{"formula": "Ba2SmNbO6 (barium samarium niobate)", "sg": "Fm-3m", "xc": "r²SCAN shifted to the HSE06 gap", "direct-transition absorption onset at α = 10 × 10⁴ cm⁻¹ [eV]": 5.42, "direct absorption coefficient at 589 nm [per μm]": 0.00, "ideal solar cell efficiency η (thickness L = 0.5 μm, direct absorption) [%]": 0.0}
{"formula": "C44H26", "sg": "P-1", "xc": "r²SCAN+rVV10", "electron band mass [m_0]": 1.20}
{"formula": "Sr-Au compound Sr7Au5", "sg": "C2/m", "xc": "r²SCAN", "average Bader volume per Sr atom [Å3]": 24.1, "average Bader volume per Au atom [Å3]": 50.3}
{"formula": "AlB2-type manganese diboride", "observed": "density = 5.3 g/cm³ (hexagonal, 298 K), bulk modulus = 169.9 GPa (powder, X-ray diffraction in a diamond anvil cell)", "xc": "r²SCAN", "shear modulus μ [GPa]": 166, "Young's modulus [GPa]": 388, "Poisson's ratio": 0.17, "theoretical density [g/cm³]": 5.38, "modulus of hydrostatic compression [GPa]": 186, "A_U": 0.55}